compound & space group & system & functional & remark & result & experiment \\
\hline
BaTaNbO$_6$ & Cm & +1.5% uniaxial strain along [001] & r²SCAN+SOC & - & volume 16 Å³ per atom & - \\
Mg$_3$SSe$_2$ & Immm & +1% biaxial strain in the (001) plane & HSE06+BSE & - & refractive index at 589 nm with excitons 2.651 & - \\
Cs$_2$K$_2$BeBi$_2$ & R3m & - & HSE06 & - & volume 49 Å³ per atom & - \\
NbN & I4$_1$md & -1.2% biaxial strain in the (001) plane & PBEsol & - & volume 10 Å³ per atom & unstrained NbN (Fm-3m): volume = 10.47 Å³/atom (diffraction) \\
Sc2ZnIn & P4/mmm & +2.25% shear strain between [100] and [001] & LDA & - & density of states within about 0.2 eV of the Fermi level 0.755 states/eV per atom; mean Fermi velocity 2.662 10⁵ m/s; energy relative to the unstrained cell 2.404 meV/atom; shear stress 1.787 GPa & - \\
CdYZn4 & P6/mmm & - & r2SCAN & - & volume 18 Å³ per atom & - \\
Pb$_3$ZnSTe$_3$ & Amm2 & - & optB86b-vdW & doubtful: it includes the strain energy of another functional's geometry & energy of formation -0.4 eV per atom & - \\
Cd2Sn2AsSb3 & C2 & +1.5% uniaxial strain along [100] & r2SCAN & - & lattice constant a 14.42 Å; lattice constant b 6.435 Å; lattice constant c 6.438 Å; density 5.609 g/cm³; mean distance to the nearest neighbour 2.727 Å; shortest distance from Sn to its first shell of neighbours 2.664 Å & - \\
rocksalt GaP & - & - & r2SCAN & - & density of states within about 0.2 eV of the Fermi level 0.514 states/eV per atom; mean Fermi velocity 8.128 10⁵ m/s; energy relative to the zinc blende structure 504.2 meV/atom & - \\
MgCdSnSe2S & Cm & - & mBEEF & doubtful & mean electron mass 0.26 electron masses & - \\
Sr$_2$SeF$_2$ & I4/mmm & - & PBEsol+D4+SOC & doubtful & hole mass (harmonic mean over directions) 0.691 m_e & - \\
Co4Ni5PtCu2 & I4/mmm & - & r2SCAN & - & energy of formation 0.0 eV per atom & - \\
Y$_3$Ru$_2$Pt & P4/mmm & - & PET-OMat-S (machine-learned potential) & - & bulk modulus 111 GPa & - \\
TaPd$_2$Cu & I4/mmm & - & HISS+SOC & - & density of states within about 0.2 eV of the Fermi level 0.386 states/eV per atom; mean Fermi velocity 2.598 10⁵ m/s & - \\
NaNiO$_2$ & P2$_1$/c & +3% shear strain between [100] and [010] & HSE12s & - & theoretical band gap 2.5 eV & - \\
AlTlBi$_2$ & I$\bar{4}$2d & - & SevenNet-0 (machine-learned potential) & - & volume 39 Å³ per atom & - \\